Simulation summary

hexagonal Mn5 Si3 (P63/mcm, #193), +2% uniaxial strain along [11-20], other dimensions held | LDA | DOS near EF (about ±0.4 eV) 1.141 states/eV per atom | E_strained − E_unstrained 6.288 meV atom⁻¹ | uniaxial stress (tension positive) 9.415 GPa
trigonal Al1 Ga1 In1 Sb3 (P3m1, #156) | PET-MAD-S 1.6 (machine-learned potential) | lowest optical-branch frequency at the BZ center (negative for an imaginary mode) 36.12 cm⁻¹
thallous iodide, sheet, +6% biaxial strain in its plane | rev-vdW-DF2 | E_strained − E_unstrained 31.95 meV atom⁻¹ | average in-plane stress σ2D (+ tensile, − compressive) 1.181 N/m
GeSb2Te4, sheet, -1% uniaxial strain along a shortest lattice vector | PBEsol+SOC | CBM depth below vacuum 4.43 eV
tetragonal niobium(IV) oxide (I41/amd, #141), -1.5% biaxial strain in the (001) plane, other dimensions held | PBE+D3(BJ)-ATM | theoretical energy gap 0.00 eV; vs measured: unstrained NbO2 (I41/a): band gap 0.88 eV
monoclinic C5 Nb2 Ta1 W3 (Cm, #8), -1% biaxial strain in the (010) plane | r²SCAN | DOS near EF (about ±0.4 eV) 0.365 states/eV per atom | E_strained − E_unstrained 4.219 meV atom⁻¹ | average in-plane stress (tensile positive) -5.793 GPa
monoclinic Mn3 Mo1 O8 (P2/m, #10), +2% biaxial strain in the (001) plane | GGA-PBE | maximum local spin moment 2.415 Bohr magnetons | E_strained − E_unstrained 6.584 meV atom⁻¹ | average in-plane stress (tensile positive) 5.569 GPa
orthorhombic Co1 Pd1 Si2 (Pmc21, #26) | SevenNet-l3i5 (machine-learned potential) | atomic volume 13.5 Å^3/atom
zinc-blende SiGe (F-43m), -2.25% biaxial strain in the (001) plane, other dimensions held | GFN1-xTB (tight binding) (remark: without LO-TO splitting) | highest optical phonon frequency at Γ 363 cm⁻¹; vs measured: Si0.5Ge0.5 (diamond-type random alloy, Fd-3m): highest zone-centre phonon 490 cm⁻¹ (film, 300 K, Raman scattering)
rhombohedral Al1 Co1 O3 (R-3, #148), at 6 GPa | MS2 | theoretical energy gap 2.79 eV
PbCl2, sheet | SCAN | VBM depth below vacuum 7.65 eV
monoclinic Hf1 O8 Ti2 W1 (Pm, #6), +1% biaxial strain in the (001) plane | vdW-DF-C09 | theoretical energy gap 0.00 eV
cubic B6 Ni20 Sn3 (Fm-3m, #225) | PET-OMat-S (machine-learned potential) | atomic volume 10.5 Å^3/atom; vs measured: volume 10.26 Å³/atom (diffraction)
trigonal Pb6 S2 Se1 Te3 (P31m, #157) | GGA-PBE | directionally averaged hole effective mass (harmonic mean) 0.634 m_e
cubic yttrium(III) hydride (Fm-3m, #225), +2.4% biaxial strain in the (001) plane, other dimensions held | GGA-PBE (remark: doubtful) | DOS near EF (about ±0.2 eV) 0.074 states/eV per atom
orthorhombic Ge1 Lu2 Ru2 Si1 (Pmn21, #31) | PW91 | DOS near EF (about ±0.4 eV) 0.662 states/eV per atom